Calculations on rhombohedral RbLaAu2Br6 in R3 with MACE-MPA-0 (machine-learned potential) yield a lowest q = 0 optical phonon frequency ν_opt (minus sign if imaginary) of -59.03 cm⁻¹.
Calculations on trigonal BaAl2Si2 in P-3m1 with PET-OMat-S (machine-learned potential) (remark: without LO-TO splitting) yield a highest-frequency Γ mode without LO–TO splitting of 330 cm⁻¹.
Calculations on tetragonal ordered In0.25Ga0.75N in P-4m2 with DFT-LDA yield a theoretical energy band gap of 1.0 eV. In experiments on In0.25Ga0.75N (alloy, wurtzite, P63mc), the band gap is 2.71 eV (film, spectroscopic ellipsometry).
With DFT-LDA, we obtain for orthorhombic LiCuIn2Te2Se2 in Fmm2 a maximum phonon frequency at Γ (simulation cell) of 388.7 cm⁻¹ and an energy relative to the composition-weighted average of LiCuIn2Te4 and LiCuIn2Se4 in their I-42m forms of 13.54 meV atom⁻¹.
Calculations on cubic Cu7Si in Fm-3m (under uniaxial strain of +1% in the [110] direction, other dimensions fixed) with PBEsol+D3(BJ) yield a DOS within ~0.2 eV of EF of 0.275 states/eV per atom.
Calculations on PtS in P42/mmc (-2.4% biaxial strain in the (110) plane, other dimensions held) with HSE06 hybrid DFT (remark: without LO-TO splitting) yield a highest-frequency Γ mode without LO–TO splitting of 524 cm⁻¹.
Calculations on orthorhombic KO8 in F222 with r2SCAN meta-GGA yield a cell volume per atom of 15 Å^3/atom.
Calculations on CsCl-type strontium oxide with AFQMC yield a bulk modulus of 101 GPa. In the lab, SrO (phase not stated) shows a bulk modulus of 86.5 GPa (160 K, from single-crystal elastic constants).